| compound | space group | case | functional | remark | result | expt. |
|---|---|---|---|---|---|---|
| orthorhombic Pd7PbSb2 | Fmmm | - | r2SCAN | - | ΔE_f -0.37 eV/atom | - |
| K2NiF4-type rubidium tetrafluorozincate | - | - | GW (G₀W₀@HSE06) | - | theoretical energy band gap 8.70 eV | - |
| tetragonal NbRh2Zn | I4/mmm | +5.4% shear strain between [001] and [110] | r2SCAN | doubtful: two programs disagree under PBEsol | extinction coefficient k at 193 nm 2.471 | - |
| tetragonal ReCoIn | I4mm | - | r2SCAN | - | wavenumber of the lowest-lying optical phonon at the Brillouin zone centre (negative if imaginary) 100.7 1/cm | - |
| B1 scandium nitride | - | -0.5% biaxial strain in the (001) plane | PBEsol | without LO-TO splitting | highest phonon wavenumber at q = 0 (without LO–TO splitting) 320 1/cm | ScN (Fm-3m): highest zone-centre phonon 340.7 cm⁻¹ (film, spectroscopic ellipsometry) |
| tetragonal La2Ni3ZnSb4 | P-4m2 | - | PBEsol+DMFT | - | theoretical energy band gap 0.00 eV | - |
| monoclinic NbWGaC | Pm | - | LDA | doubtful: it includes the strain energy of another functional's geometry | ΔE_f -0.33 eV/atom | - |
| tetragonal Pt5Ni2 | I4/mmm | +1.5% uniaxial strain along [110], other dimensions held | HSE06 | doubtful: the cells may be in different spin or electronic states, so their differences needn't come from the stated change | net magnetization 0.57 μB/atom | - |
| tetragonal Fe5Pt3 | I-4m2 | at 3 GPa | PBEsol | - | average volume per atom 12.8 Å³/atom | - |
| monoclinic C12H8AgN5Se3 | C2 | - | r²SCAN+rVV10 | doubtful: it includes the strain energy of another functional's geometry | ΔE_f 0.16 eV/atom | - |
| tetragonal Ag8Ni | I4/mmm | +3% biaxial strain in the (001) plane | HSE12 | - | theoretical energy band gap 0.00 eV | - |
| Nb3Ru4Ni | I4/mmm | - | MS1 | - | D(E) averaged from about 0.2 eV below to about 0.2 eV above E_F 0.751 states/eV per atom; DOS spin polarization near E_F -76.43 %; largest atomic spin magnetic moment 0.482 Bohr magnetons | - |
| monoclinic GeH2I2 | C2/m | - | rVV10 | doubtful: it relaxed to a cell whose proportions differ from the given one's by over 8% | electron effective mass 0.33 m_0 | - |
| trigonal Ta5Nb | P-3m1 | +0.75% uniaxial strain along [0001] | r2SCAN | - | lattice constant a 4.671 angstrom; c 5.758 angstrom; ρ 15.22 g/cm^3; average distance from each atom to its closest neighbor 2.851 angstrom; shortest Nb nearest-neighbour distance 2.853 angstrom; distance from Nb to its farthest first-shell neighbor 2.879 angstrom | - |
| Xe | Im-3m | - | evGW@r²SCAN | - | theoretical min. direct gap 10.64 eV | Xe (Fm-3m): band gap 9.33 eV (limit of the j=3/2 exciton series) |
| NiAs-type BaO | P63/mmc | - | PBEsol | - | median of the optical transition energies 7.326 eV | - |
| TaCo2B | P21/c | - | PBEsol | - | ΔE_f -0.56 eV/atom | - |
| tetragonal Ta5Pd2 | I4/mmm | +1.2% uniaxial strain along [100] | r2SCAN | - | average volume per atom 17.2 Å³/atom | - |
| GaB3N3P | Imm2 | - | r²SCAN+D3(BJ) | doubtful: it relaxed to a cell whose proportions differ from the given one's by over 8% | ΔE_f -0.37 eV/atom | - |
| tetragonal Ti4Mn3Fe | I4/mmm | +0.8% uniaxial strain along [001] | r2SCAN | - | D(E) averaged from about 0.4 eV below to about 0.4 eV above E_F 1.092 states/eV per atom; total energy per atom referenced to zero strain 0.743 meV/atom; uniaxial tensile stress (negative in compression) 2.390 GPa | - |
| tetragonal KNa2PO4 | I-42m | - | MACE-MPA-0 (machine-learned potential) | - | ΔE_f -2.33 eV/atom | - |
| Ga4TeSeS2 | - | atomically thin sheet | MS2 | - | theoretical min. direct gap 1.823 eV | - |
| orthorhombic B6NAs5 | Pmm2 | - | PBEsol | doubtful: the gap is so narrow that the bands may be inverted | electron effective mass 0.35 m_0 | - |
| monoclinic PbBi2Te2Se2 | P2/m | -1.5% uniaxial strain along [100] | rev-vdW-DF2 | - | total energy per atom referenced to zero strain 1.042 meV/atom; uniaxial tensile stress (negative in compression) -0.682 GPa | - |